Calculated properties

At the rVV10 level, SnGeSSe₃ (P3m1, no. 156) shows a shear modulus (Hill average) of 15.47 GPa, a Young's modulus (Hill average) of 40.56 GPa, an elastic constant C11 of 96.02 GPa, an elastic constant C12 of 34.73 GPa, an elastic constant C13 of 22.90 GPa and an elastic constant C33 of 30.11 GPa. According to hybrid DFT (HSE06), ordered Sr₀.₅Ba₀.₅ (Pm3̄m, no. 221) has a calculated band gap of 0.0 eV. According to AM05, RbOsF₆ (R3̄, no. 148) has a net magnetic moment of 0.4 μB/atom. At the PET-MAD-S 1.6 (machine-learned potential) level, GeSi3 (P-4m2) (+2.4% uniaxial strain along [100]) shows an energy relative to the unstrained cell of 4.493 meV/atom and a uniaxial stress, positive in tension of 2.968 GPa. At the DFT-PBEsol level, VNi₈ (I4/mmm, no. 139) shows a lowest optical phonon at the zone centre (negative if imaginary) of 184.7 cm⁻¹. According to DFT (r2SCAN), Ge₅SSe₃Te (R3m, no. 160) (+1% biaxial strain in the (0001) plane, other dimensions held) has a lowest optical phonon at the zone centre (negative if imaginary) of 33.13 cm⁻¹. At the PET-OMAD-S (machine-learned potential) level, CsMgZn₃As₃ (Pmm2, no. 25) shows a lowest optical phonon at the zone centre (negative if imaginary) of 44.75 cm⁻¹. At the SOGGA level, CaMgScIn (F-43m) shows a density of states within about 0.2 eV of the Fermi level of 0.661 states/eV per atom, a mean Fermi velocity of 2.918 10⁵ m/s, a shear modulus (Hill average) of 30.72 GPa, a Young's modulus (Hill average) of 76.01 GPa, an elastic constant C11 of 67.04 GPa and an elastic constant C12 of 38.78 GPa. At the HSE03 level, SrMgAgSn₂ (I4̄m2, no. 119) shows a density of states within about 0.2 eV of the Fermi level of 0.205 states/eV per atom, a shear modulus (Hill average) of 26.02 GPa, a Young's modulus (Hill average) of 65.85 GPa, an elastic constant C11 of 77.99 GPa, an elastic constant C12 of 25.96 GPa and an elastic constant C13 of 29.76 GPa. According to GLLB-SC, B₂CS (I4̄2d, no. 122) has a mean electron effective mass of 0.37 m_e. At the DFT-PBEsol level, CsRbLi₂Zn₂O₄ (C222, no. 21) shows a static dielectric constant of 15. According to hybrid DFT (HSE06), SrPtAs (P6₃/mmc, no. 194) has a calculated band gap of 0.0 eV. In the lab, it shows a band gap of 0 eV (a metal, no gap). According to DFT (r2SCAN), Zr3Ti3MgSe2 (P-62m) has a density of states within about 0.2 eV of the Fermi level of 0.401 states/eV per atom. According to r2SCAN+D4+SOC, Zn₂Cd₂STe₃ (C2, no. 5) has a formation energy of -0.6 eV/atom. At the LAK level, AlAsTe₂ (R3m, no. 160) (remark: doubtful: it includes the strain energy of another functional's geometry) shows a formation energy of 0.3 eV/atom. At the hybrid DFT (HSE06) level, TiHfSSe₃ (P3m1, no. 156) (at 1 GPa) (remark: doubtful) shows a calculated band gap of 0.4 eV.